First-principles data

We ran r2SCAN meta-GGA on NiAs-type PtBi and found that its volume is 23 Å3/atom. As measured, PtBi (P63/mmc) has a volume of 22.13 Å³/atom (diffraction).
When Bi on Ti's site in orthorhombic CaTiO3 (space group Pnma) is calculated with r2SCAN, against HSE06's band edges, the donor ionization energy is 1.12 eV, the acceptor CTL w.r.t. VBM is 2.80 eV and the ionisation energy of the defect's deepest level with respect to the closer band edge is 1.12 eV.
We ran HSE06 hybrid DFT on MgHg2CdS4 (space group I-42m) and found that its Nv*K* for holes (HSE06) is 2.2, its smallest eigenvalue of the HSE06 hole effective mass tensor is 0.92 m0, its maximum effective mass of holes over all directions with the HSE06 hybrid functional is 1.09 m0, its minimum vertical separation between the two highest valence bands near the VBM (HSE06) is 0.01 eV, its assured hole Fermi surface complexity factor (HSE06) is 2.2 and its assured HSE06 hole DOS effective mass is 1.65 m0.
When LaHgGa (space group P6₃mc) is calculated with r2SCAN meta-GGA, the formation energy from the elements is -0.7 eV per atom.